Calculated properties

When Sn4SSeTe2 in R-3m (with the lattice vectors of Pb4SSeTe2) is calculated with r2SCAN meta-GGA (remark: without LO-TO splitting), the highest Γ-point phonon frequency is 170 1/cm.
When A15 V$_3$Sn ([110] axis strained uniaxially by -1.5%) is calculated with GAM (remark: without LO-TO splitting), the highest Γ-point phonon frequency is 281 1/cm.
When HfCoP in P-6m2 is calculated with MACE-MPA-0 (machine-learned potential) (remark: without LO-TO splitting), the highest Γ-point phonon frequency is 369 1/cm.
We ran PET-OMAD-S (machine-learned potential) on hexagonal ZrAgSi in No. 187 (remark: without LO-TO splitting) and found that its highest Γ-point phonon frequency is 342 1/cm.
We ran HISS on cubic VMnIn$_2$ in No. 216 (remark: without LO-TO splitting) and found that its highest Γ-point phonon frequency is 139 1/cm.
When ZrSe5 in Cmcm (-0.8% uniaxial strain along [001]) is calculated with rVV10 (remark: without LO-TO splitting), the highest Γ-point phonon frequency is 282 1/cm.
When rhombohedral MoAl$_4$ in No. 166 is calculated with HSE06 hybrid DFT (remark: without LO-TO splitting), the highest Γ-point phonon frequency is 335 1/cm.
When rhombohedral ordered Mg$_{0.8}$Zn$_{0.2}$Se in No. 160 (1.5 GPa) is calculated with GGA-PBEsol (remark: without LO-TO splitting), the highest Γ-point phonon frequency is 339 1/cm.
We ran HSE06 hybrid DFT on TiRu2PtAl2 in Cmmm (remark: without LO-TO splitting) and found that its highest Γ-point phonon frequency is 353 1/cm.
We ran GGA-PBEsol on WMo7 in I4/mmm (remark: without LO-TO splitting) and found that its highest Γ-point phonon frequency is 249 1/cm.
When rhombohedral Pt$_4$Ag in No. 166 is calculated with GGA-PBEsol (remark: without LO-TO splitting), the highest Γ-point phonon frequency is 185 1/cm.
When In3AlAs2Sb2 in Pmm2 (+2% uniaxial strain along [010]) is calculated with GGA-PBEsol (remark: without LO-TO splitting), the highest Γ-point phonon frequency is 312 1/cm.
When rhombohedral Cd$_5$S$_2$Se$_2$Te in No. 160 is calculated with PET-OMat-S (machine-learned potential) (remark: without LO-TO splitting), the highest Γ-point phonon frequency is 232 1/cm.
We ran GGA-PBEsol on cubic MnIrCoGe in No. 216 (3 GPa) (remark: without LO-TO splitting) and found that its highest Γ-point phonon frequency is 257 1/cm.
We ran PET-OMAD-S (machine-learned potential) on rhombohedral Na$_2$CaPbBr$_6$ in No. 146 (remark: without LO-TO splitting) and found that its highest Γ-point phonon frequency is 183 1/cm.
When hcp Ir in P63/mmc (+3.6% biaxial strain in the (11-20) plane, other dimensions held) is calculated with optB88-vdW (remark: without LO-TO splitting), the highest Γ-point phonon frequency is 145 1/cm.
When tetragonal ZnRh$_2$NiC in No. 123 is calculated with DFT-LDA (remark: without LO-TO splitting), the highest Γ-point phonon frequency is 666 1/cm.
When rhombohedral CsNbCl$_6$ in No. 148 (8 GPa) is calculated with r2SCAN meta-GGA (remark: without LO-TO splitting), the highest Γ-point phonon frequency is 398 1/cm.
We ran GGA-PBEsol on rhombohedral CdMn$_2$SnO$_6$ in No. 146 (cell parameters taken from ZnMn$_2$SnO$_6$) (remark: without LO-TO splitting) and found that its highest Γ-point phonon frequency is 609 1/cm.
When orthorhombic Fr$_2$LiTl$_3$Cl$_6$ in No. 38 is calculated with PET-MAD-S 1.6 (machine-learned potential) (remark: without LO-TO splitting), the highest Γ-point phonon frequency is 421 1/cm.
We ran HSE06 hybrid DFT on hexagonal RbScO$_2$ in No. 194 ([1$\bar{1}$00] axis strained uniaxially by -1%) (remark: without LO-TO splitting) and found that its highest Γ-point phonon frequency is 615 1/cm.
When rhombohedral CdMn$_2$TiO$_6$ in No. 146 (cell parameters taken from CdMn$_2$SnO$_6$) is calculated with GGA-PBEsol (remark: without LO-TO splitting), the highest Γ-point phonon frequency is 586 1/cm.
When wurtzite CdTe in P63mc (-1% uniaxial strain along [0001]) is calculated with HSE06 hybrid DFT (remark: without LO-TO splitting), the highest Γ-point phonon frequency is 144 1/cm. Experimentally, unstrained CdTe (F-43m) has a highest zone-centre phonon of 141 cm⁻¹ (Raman scattering).
We ran GGA-PBEsol on rhombohedral LaAuZn$_2$ in No. 160 (remark: without LO-TO splitting) and found that its highest Γ-point phonon frequency is 184 1/cm.